According to r²SCAN+D4, Li4OI2 (I4/mmm) has a volume per atom of 18.6 Å3/atom.
At the DFT-PBEsol level, Nd2Ni12P7 (P-6, hexagonal) shows a volume per atom of 12.3 Å3/atom.
According to hybrid DFT (HSE06), LaVO4 (I4_1/a, tetragonal) has a volume per atom of 13.4 Å3/atom. In the lab, LaVO4 (P21/c) shows a volume of 13.90 Å³/atom (293 K, diffraction).
According to DFT (r2SCAN), NdNi4Cu (Cmmm, orthorhombic) has a volume per atom of 13.9 Å3/atom.
According to r²SCAN+rVV10, Ge(TeO3)2 (P2_1/c, monoclinic) has a volume per atom of 14.8 Å3/atom. In the lab, it shows a volume of 14.81 Å³/atom (293 K, diffraction).
At the r²SCAN+U level, YbCrO3 (Pnma) shows a volume per atom of 10.7 Å3/atom.
At the DFT (r2SCAN) level, PtGa (P213) shows a volume per atom of 14.9 Å3/atom.
According to DFT (r2SCAN), 6H-LiBa3Ir2O9 (non-spin-polarized) has a volume per atom of 13.7 Å3/atom. In the lab, LiBa3Ir2O9 (P63/mmc) shows a volume of 13.80 Å³/atom (diffraction).